Simulation summary

| compound | symmetry | case | theory | off-diagonal fraction κ<sub>OD</sub>/κ<sub>L</sub> at 300 K (phonon Boltzmann transport, MLFF) [%] | Γ<sub>4ph</sub>/Γ<sub>total</sub> of heat-carrying modes (300 K, BTE, ML potential) [%] | phonon mean free path at 50% cumulative lattice thermal conductivity at 300 K (BTE, machine-learning potential) [nm] | κ<sub>lat</sub> (a axis, 300 K, MLIP-BTE) [W m-1 K-1] | lattice thermal conductivity κ<sub>b</sub> at 300 K from BTE calculations with an ML potential [W m-1 K-1] | c-axis lattice thermal conductivity at 300 K from the Boltzmann transport equation with a machine-learned potential [W m-1 K-1] | lab value |
|---|---|---|---|---|---|---|---|---|---|---|
| In<sub>4</sub>ZnP<sub>4</sub>S | R3m | temperature: 300, grain: 20 | Boltzmann equation in PET-MAD, on a structure that the potential relaxed and DFT didn't | 1.18 | 16.2 | 177.6 | 11.54 | 11.54 | 13.98 | - |
| MgY<sub>2</sub>Se<sub>4</sub> | Pnma | temperature: 300 | Boltzmann equation in PET-MAD, on a structure that the potential relaxed and DFT didn't | 8.03 | 8.3 | 48.2 | 2.07 | 3.01 | 2.98 | - |
| β-B<sub>2</sub>O<sub>3</sub> | - | temperature: 300 | Boltzmann equation in PET-MAD, on a structure that the potential relaxed and DFT didn't | 0.36 | 1.8 | 138.2 | 111.18 | 92.04 | 104.50 | B2O3 (amorphous): thermal conductivity 0.52 W/(m K) (298 K, hot-wire) |
| Mg<sub>3</sub>CaSiN<sub>4</sub> | I4<sub>1</sub>/a | temperature: 300 | Boltzmann equation in PET-MAD, on a structure that the potential relaxed and DFT didn't | 22.90 | 4.9 | 43.5 | 4.41 | 4.41 | 4.15 | - |
| ZnGa2O4 | Fd-3m | temperature: 300 | Boltzmann equation in PET-MAD, on a structure that the potential relaxed and DFT didn't | 3.65 | 3.8 | 114.0 | 21.10 | 21.10 | 21.10 | thermal conductivity 22.1 W/(m K) (single crystal, 295 K, laser flash diffusivity), thermal conductivity 22.1 W/(m K) (spinel, single crystal, 298 K) |
| Ni<sub>3</sub>TeO<sub>6</sub> | Ia-3 | temperature: 300 | Boltzmann equation in PET-OMat, on a structure that the potential relaxed and DFT didn't | 13.36 | 4.1 | 55.6 | 5.62 | 5.62 | 5.62 | - |
| cubic In<sub>2</sub>Ge<sub>2</sub>O<sub>7</sub> | - | temperature: 300 | Boltzmann equation in PET-MAD, on a structure that the potential relaxed and DFT didn't | 28.24 | 14.2 | 9.7 | 3.15 | 3.15 | 3.15 | - |
| Zn<sub>3</sub>CdSe<sub>4</sub> | I-42m | temperature: 300 | Boltzmann equation in PET-MAD, on a structure that the potential relaxed and DFT didn't | 1.52 | 14.7 | 146.8 | 8.79 | 8.79 | 7.95 | - |